Computed values

Within GGA-PBEsol, As2BaGeO8 in C2/m (ε_biax = +1% in the (001) plane) is found to have a wavenumber of the lowest-lying optical phonon at the Brillouin zone centre (negative if imaginary) of 48.52 cm⁻¹.
Within r2SCAN meta-GGA, Mg2SeS in P3m1 (4 + 4 superlattice) is found to have a directionally averaged lattice thermal conductivity κ_L at 300 K of 14.09 W/(m·K), a basal-plane (⊥ c) lattice thermal conductivity at T = 300 K of 17.87 W/(m·K), a κ_L,c(300 K) of 6.522 W/(m·K) and an orientation-averaged phonon thermal conductivity at 300 K for isotopically pure material of 15.07 W/(m·K).
Within GGA-PBEsol, Al2Ba2MoO9Sr in P-3m1 is found to have a stiffness matrix element C33 of 323.6 GPa, a stiffness matrix element C44 of 77.35 GPa, a highest phonon frequency at q = 0 for the cell used in the calculation of 767.9 cm⁻¹, a mixing energy relative to Sr3Al2MoO9 and Ba3Al2MoO9 in the P-3m1 structure of 4.926 meV/atom, a polycrystalline Poisson's ratio ν (Hill average) of 0.271 and a longitudinal wave velocity of the polycrystalline aggregate of 6.703 km s⁻¹.
Be3Cd3Se2Te4 in P3m1 was studied in MN12-L, where its harmonic mean of the directional hole effective masses equals 0.294 m_e.
Within DFT-LDA, Cu2Ta in P6/mmm (remark: without LO-TO splitting) is found to have a highest phonon wavenumber at q = 0 (without LO–TO splitting) of 265 cm⁻¹.
rhombohedral BiFeO3 (ε_biax = +2% in the (10-10) plane) was studied in MS-B86bl, where its magnetic moment per atom equals 0.00 Bohr magnetons per atom. As measured, BiFeO3 (perovskite) has a saturation moment per atom of 0.01 μB (in a saturating field, 5 K, weak ferromagnetism of canted antiferromagnet, epitaxial film, SQUID magnetometry).
AgBrI3Na3 in Pm-3m was studied in HSE06 hybrid DFT, where its mean atomic volume equals 31.0 Å3/atom.
GaAl2NP2 in Imm2 was studied in vdW-DF2 (remark: without LO-TO splitting), where its highest phonon wavenumber at q = 0 (without LO–TO splitting) equals 663 cm⁻¹.
Within HSE06 hybrid DFT, MoRu2Si in P4/mmm is found to have a mean density of states in a window of roughly ±0.2 eV centred on E_F of 0.398 states/eV per atom and an avg. Fermi velocity v_F of 7.048 10⁵ m/s.
Within HSE06 hybrid DFT, T′-La2PdO4 in I4/mmm is found to have an E_form of -2.70 eV atom⁻¹.
Hf3SSe2Te3 in P1 was studied in HSE06+D3(BJ) (remark: doubtful), where its calculated minimum direct band gap equals 1.454 eV.
Within optB86b-vdW, BaLa2Se3 in P-3m1 is found to have a mean atomic volume of 30.1 Å3/atom.
Within r2SCAN meta-GGA, CsSe4TlY2 in P-6m2 (uniaxial [0001] strain of +1%) (remark: without LO-TO splitting) is found to have a highest phonon wavenumber at q = 0 (without LO–TO splitting) of 229 cm⁻¹.
chalcopyrite AgAlSe2 was studied in r2SCAN+D4, where its mean atomic volume equals 24.3 Å3/atom. Experiment gives AgAlSe2 (I-42d) a volume of 23.83 Å³/atom (diffraction).
CsH2I in Pmmn (+2.4% biaxial strain in the (001) plane, other dimensions held) was studied in r2SCAN meta-GGA, where its E_strain equals 2.219 meV/atom and its average in-plane normal stress (+ tensile, − compressive) equals 0.432 GPa.
Within SevenNet-l3i5+D3(BJ) (machine-learned potential), Ba2LuBiO6 in R-3 is found to have a mean atomic volume of 15.7 Å3/atom.
Within r2SCAN+D3(BJ), C5H3ClN2O2 in P1 (at 6 GPa) is found to have a calculated band gap of 2.42 eV.
CO5Zr6 in P4/mmm was studied in HISS, where its calculated band gap equals 0.00 eV.
Ba2O6RhV in Fm-3m was studied in GGA-PBEsol, where its mean atomic volume equals 12.1 Å3/atom.
Ag2PbCdCl6 in R3 was studied in HSE06 hybrid DFT, where its calculated minimum direct band gap equals 4.292 eV.
Na2AgAsS4 in I-4 was studied in rev-vdW-DF2, where its mean atomic volume equals 22.9 Å3/atom.
O6RuSr2Zn in I4/m was studied in GGA-PBEsol (remark: without LO-TO splitting), where its highest phonon wavenumber at q = 0 (without LO–TO splitting) equals 738 cm⁻¹.
Within r2SCAN meta-GGA, MgO4S in I-4 (uniaxial [001] strain of +1%) is found to have a mean atomic volume of 17.0 Å3/atom. In experiments on unstrained MgO4S (Pnma), the volume is 11.30 Å³/atom (4 K, diffraction).
Within GGA-PBEsol, La2NO3Pt2 in Fmmm is found to have an elastic Debye temperature θ_D of 313.8 K.